First-principles data

Mg2BiSbN4 (I-4m2) by revPBE => volume per atom 13.3 Å3/atom
Al4AsP3O16 (I-4) by DFT (LDA) (remark: doubtful: it includes the strain energy of another functional's geometry) => formation energy from the elements -2.65 eV per atom
MnFe3 (C2/m) by MEAM (force field) => bulk elastic modulus 159 GPa
3R-molybdenum disulfide by DFT-PBE (remark: doubtful: it includes the strain energy of another functional's geometry) => formation energy from the elements -0.87 eV per atom; vs experiment: MoS2 (P63/mmc): formation enthalpy -275.7 kJ/mol (298 K)
InGaS3 (R32) by DFT-PBE (remark: without LO-TO splitting) => highest-frequency Γ mode without LO–TO splitting 332 cm⁻¹
TaNbMo4P6 (Cm), Sb substituting for P (site 2 of 3), 1 in 12 by PET-OMAD-S (machine-learned potential) => energy of substitution 2.51 eV
NiSi2 (P-3m1) by DFT-PBE => formation energy from the elements -0.10 eV per atom; vs experiment: NiSi2 (Fm-3m): formation enthalpy -92.9 kJ/mol (298 K)
technetium (Fm-3m), (001) face, 15.5 Å thick by PET-OMAD-S (machine-learned potential) => E_surf 3.26 J/m²
In2PSb (R3m) by DFT-PBE => lattice parameter a 4.445 angstrom, lattice constant c 21.89 angstrom, ρ 5.086 g/cm^3, mean nearest-neighbor separation 2.656 angstrom, shortest interatomic distance 2.578 angstrom
ordered MgS0.5Se0.5 (P4/mmm), (110) face, 13.3 Å thick by r2SCAN+rVV10 => E_vac − E_CBM 2.80 eV
Hf3AlN (Cmcm), (110) face, 12.6 Å thick by RPBE => DOS within ~0.2 eV of EF 0.714 states/eV per atom
Si2CGe (R3m), (11-20) face, 8.8 Å thick by DFT-PBEsol => calculated band-gap energy 0.00 eV
SnGeSi (P3m1), (11-20) face, hydrogen-terminated film, 8.3 Å thick by DFT-PBEsol => surface formation energy with respect to the bulk and H2 molecules 0.253 J/m²
InGa2N3 (I-4m2), neutral point defect V(In), supercell of 30 atoms by DFT-PBEsol => average displacement of first-nearest-neighbor atoms away from the defect site 0.084 angstrom, maximum host-atom displacement 0.109 angstrom
rutile VO2 (P42/mnm), (100) surface, 9.1 Å film by DFT (LDA) => DOS within ~0.2 eV of EF 0.647 states/eV per atom
Co9Cu (Amm2), (010) face, 18.8 Å thick by MACE-MPA-0 (machine-learned potential) => E_surf 2.65 J/m²
InGa2AlSb4 (Pmm2), Ge substituting for Sb (next to 2 Ga and 2 In), 12.5% Ge by DFT-r2SCAN => lattice parameter a 4.359 angstrom, b-axis length 4.332 angstrom, lattice constant c 12.57 angstrom, mean distance between the dopant and its 4 nearest neighbours 2.560 angstrom, change in average atomic volume -2.762 %
Ti3Se4 (P6_3/m), (0001) face, 3.6 Å thick by DFT-PBE => E_surf 0.41 J/m²
titanium disulfide (P-3m1), neutral point defect V(Ti), 27-atom simulation cell, S-rich chemical potentials by PBE+D3(BJ) => ΔEf 3.08 eV
NbSiAs (P4/nmm), (100) face, 8.8 Å thick by DFT (LDA) => DOS within ~0.2 eV of EF 0.517 states/eV per atom
ordered W0.5Mo0.5Te2 (P-6m2) by rev-vdW-DF2 => arithmetic mean of the Voigt and Reuss shear moduli 32.12 GPa, modulus of elasticity (Hill average) 76.12 GPa, c11 129.8 GPa, c12 28.42 GPa
InGa2As3 (Cm), neutral point defect V(As) (next to 2 Ga and 2 In), 30 atoms per supercell, pure elements as reference by optB88-vdW (remark: doubtful: it includes the strain energy of another functional's geometry) => ΔEf 2.28 eV
beta-ThNi2P2, (100) face, 10.2 Å thick by DFT-r2SCAN => mean nearest-neighbor separation 2.376 angstrom, slab thickness between the outermost nuclei 8.756 angstrom, shortest interatomic distance 2.184 angstrom
zinc blende Sn0.5Ge0.5 by DFT (LDA) => DOS within ~0.4 eV of EF 0.043 states/eV per atom, mixing enthalpy (reference states: Ge and Sn, both in space group Fd-3m) 44.98 meV atom⁻¹
ordered Ga0.5Al0.5As (P3m1), neutral point defect H(i), supercell of 36 atoms by DFT-PBE (remark: doubtful) => total spin moment ms of the cell 0.354 Bohr magnetons, largest on-site spin moment 0.052 Bohr magnetons
Mg2CaCl6 (C2/m) by DFT (LDA) => calculated minimum vertical band gap 4.757 eV
RuIrO4 (P-42_1m), neutral point defect V(O) (next to 1 Ir and 2 Ru), 24 atoms per supercell, pure elements as reference by MACE-MPA-0 (machine-learned potential) => ΔEf 3.71 eV
GaAl5N6 (Cm), point defect C(N) (site 6 of 6), x_C = 16.7% by DFT-PBE => calculated maximum gap around the Fermi energy 2.383 eV, calculated gap between the highest occupied and lowest unoccupied levels 0.000 eV
Mg2ScTa (Pmm2), point defect Nb(Ta), x_Nb = 25% by DFT-PBE => DOS within ~0.4 eV of EF 0.899 states/eV per atom
Cd2ZnTe3 (P3m1), (11-20) face, 9.2 Å thick by DFT-PBE => mean nearest-neighbor separation 2.732 angstrom, slab thickness between the outermost nuclei 7.578 angstrom, shortest interatomic distance 2.628 angstrom
Ni3Cd2Sn2 (C2/m) by PET-OMat-S (machine-learned potential) => lowest Γ-point phonon frequency excluding acoustic modes (imaginary reported as negative) 69.35 cm⁻¹
PdNi2 (P-3m1), point defect Co(Pd), x_Co = 25% by DFT-PBE => DOS within ~0.4 eV of EF 1.413 states/eV per atom, degree of spin polarisation around EF -70.53 %, total spin moment ms of the cell 8.077 Bohr magnetons, largest on-site spin moment 1.887 Bohr magnetons